Calculated properties

r2SCAN+rVV10 run on As2NbTe3 (P-3m1, No. 164) finished: average volume per atom = 25.6 Å³/atom
r²SCAN run on Hf4MgN2Se (P-6m2, No. 187) finished: average volume per atom = 16.2 Å³/atom
r²SCAN run on BaZrPbO5 (C2/c) finished: average volume per atom = 16.7 Å³/atom
r²SCAN run on Nb5CN4 (R-3m), at 5 GPa finished: calculated bandgap energy = 0.00 eV
r²SCAN run on InF3 (R-3c, No. 167) (remark: doubtful: the pseudopotential, basis or grid may have caused an error) finished: average volume per atom = 14.6 Å³/atom [experimental value: volume = 15.19 Å³/atom (diffraction)]
PBEsol run on WPt6Zn (P4/mmm) finished: ΔHf = -0.35 eV atom⁻¹
EAM (force field) run on WMo2Pt2 (I4mm, No. 107) (remark: doubtful: it relaxed to a cell whose proportions differ from the given one's by over 8%) finished: minimum optical phonon frequency ω_min at the Γ point (imaginary modes negative) = 86.64 1/cm
PBEsol run on Sc3Cu3SeS5 (P31m, No. 157) finished: calculated direct gap Eg,dir = 1.405 eV
r²SCAN run on Hf4Co2Cu (R-3m, No. 166) finished: ΔHf = -0.12 eV atom⁻¹
r²SCAN run on In2S3 (Cc, No. 9), -4.5% strain applied along the [010] axis finished: calculated direct gap Eg,dir = 2.151 eV [experimental value: unstrained In2S3 (β, tetragonal, spinel type, I41/amd): smallest direct gap = 2.03 eV]
PET-MAD-S 1.6+D3(BJ) (machine-learned potential) run on CO2-III (Cmce, No. 64) finished: minimum optical phonon frequency ω_min at the Γ point (imaginary modes negative) = 60.39 1/cm
HSE06 run on SrCuMnGe2 (I-4m2, No. 119) finished: average volume per atom = 20.0 Å³/atom